Nb4N5 (I4/m); r2SCAN; width of the photon-energy interval showing hyperbolic behaviour 0.70 eV; chroma C* 20; lightness index L* 82; CIELAB a* -1; b* value 20; minimum plasma energy over polarizations 2.90 eV
Sc3B4S (P-6m2), spin-orbit: if heavy; r2SCAN; line resistivity at 8 nm linewidth and 300 K (square cross-section, r2SCAN with any spin-orbit coupling correction) 22.5 uOhm cm
CdZnTe2 (I-42d); G0W0@r2SCAN, with spin-orbit coupling where it matters, averaged at 300 K, over all directions; average hole effective mass (G0W0) 0.48 m_e
PbCrO4 (I41/a); r2SCAN; net spin moment 0.00 μB/atom
Sb2As (P-3m1); r2SCAN+rVV10; plasma frequency for light polarized along a 10.64 eV; plasma frequency ω_p along b 10.64 eV; ω_p (E ∥ c) 10.47 eV; maximum plasma frequency over all directions 10.64 eV
Ca2Tm6CP6 (Fm-3m); a learned potential, Reuss's bound at 300 K, on a structure that the potential relaxed and DFT didn't; K_R (300 K, MLIP) 77.1 GPa
GaP (Pnnm); r2SCAN; average volume per atom 20.6 A^3/atom; vs experimental value: GaP (F-43m): volume 20.24 Å³/atom (diffraction)
KInHf2N4 (R-3m), temperature: 300; HSE06; phonon thermal conductivity in the direction of highest conductivity at 300 K from HSE06 Boltzmann transport calculations 15.40 W/m·K; mean phonon thermal conductivity κ_ph at 300 K for isotopically pure material (Boltzmann transport, HSE06) 11.74 W/m·K; Γ_4ph/Γ_total of heat-carrying modes (300 K, BTE, HSE06) 8.1 %; mean free path above which phonons carry half of the heat at 300 K (Boltzmann transport, HSE06) 22.3 nm; BTE-calculated a-axis lattice thermal conductivity κ_L at T = 300 K at the HSE06 level 15.40 W/m·K; HSE06-BTE κ_l ∥ b at 300 K 15.40 W/m·K
ThAu2Sn (Fm-3m); Meep, on r2SCAN; contrast of the reticle's dense line/space pattern 95.0 %; best focus (BF) difference between two pitches on the photomask 7.6 nm
C2F6 (R-3); r2SCAN+rVV10; incompressibility 12 GPa
CdFe2F6 (P42/mnm); r2SCAN+U; density 4.73 g/cm³; signed distance to the hull of all other phases (positive above) 23 meV per atom
LuHfRhIr (F-43m); LDA; average volume per atom 17.0 A^3/atom